Computed values

Calculations on titanium tin carbide MAX phase (P63/mmc) with r2SCAN yield a V/N of 15 Å³ per atom.

With r²SCAN+rVV10, we obtain for Cu2 Ge1 Hg1 S1 Te3 (Cm) an elongation of the Wulff shape of 1.01, an equilibrium morphology flatness of 1.08, a proportion of the equilibrium particle surface occupied by the dominant facet type of 13 %, a Wulff-shape surface energy Σγ_hkl A_hkl/ΣA_hkl of 0.49 J m-2, an energy of formation of a 5 nm nanocrystal of -0.069 eV per atom and an ECS sphericity of 0.97.

Calculations on Be15 Co1 O16 (Cm) with r2SCAN yield a theoretical density of 3.28 g/cm3, an E_compound − E_competing phases of 40 meV per atom and a cohesive energy per atom of 6.18 eV per atom.

With r²SCAN+rVV10, we obtain for defect chalcopyrite zinc indium telluride a theoretical density of 5.72 g/cm3, an E_compound − E_competing phases of -17 meV per atom and a cohesive energy per atom of 2.90 eV per atom. Measurements on it find a density of 5.83 g/cm³ (defect chalcopyrite).

Calculations on C2 Co1 Lu1 (Amm2) with r²SCAN+rVV10 yield a V/N of 11 Å³ per atom.

Calculations on Ge16 Mg1 O48 Sr15 (I4mm) (ISPIN = 1) with r²SCANh yield a theoretical band gap of 2.0 eV.

With a search for hops corrected in HSE06 (with a learned potential, which alone relaxed some or all structures), we obtain for strontium copper tellurate (Sr2CuTeO6) (I4/m) an activation energy for oxygen migration by the vacancy mechanism along the most favourable path, calculated with HSE06 of 1.53 eV.

With r2SCAN, we obtain for Ba3Ga4O9 (P-1) a formation energy per atom of -2.5 eV per atom.

With HSE06, as a correction to r²SCAN+U+rVV10, we obtain for the (110) surface of MnO2 (I4/m) an IP (HSE06) of 8.99 eV and an electron affinity (EA) from the HSE06 hybrid functional of 5.93 eV. In the lab, MnO2 (β, P42/mnm) shows an electron affinity of 5.29 eV (pyrolytic, high vacuum after heat treatment).

With the study of doping limits (r²SCAN, against HSE06's band edges), we obtain for tantalum pentoxide (Ta2O5) (Pmmn) a CBM energy minus n-type Fermi-level pinning energy of -0.06 eV and a p-type doping limit above the VBM of 1.30 eV.

With r²SCAN+rVV10, we obtain for Mg1 O5 Si2 (P-1) a theoretical density of 3.66 g/cm3, an E_compound − E_competing phases of 85 meV per atom and a cohesive energy per atom of 6.22 eV per atom.

Calculations on Au1 Pd5 Te1 (P4/mmm) with r2SCAN yield a formation energy per atom of -0.2 eV per atom.

With PBE0, we obtain for Y4Al2O9 (P21/c) a V/N of 14 Å³ per atom. Measurements on it find a volume of 13.60 Å³/atom (293 K, diffraction).

With r²SCAN+rVV10, we obtain for layered perovskite Sr2MoO4 (I4/mmm) a theoretical density of 5.66 g/cm3, an E_compound − E_competing phases of -6 meV per atom, a cohesive energy per atom of 5.85 eV per atom and a D(E_F) of 0.14 per eV per atom.

Calculations on Sb2 Sn1 Te4 (R-3m) with r²SCAN+rVV10 yield a V/N of 33 Å³ per atom. Measurements on Sb2 Sn1 Te4 (R-3m) find a volume of 31.94 Å³/atom (diffraction).

With HSE06 with spin-orbit coupling, we obtain for Bi1 In1 O2 (P63/mmc) a SOC-induced band gap narrowing (HSE06) of 0.00 eV.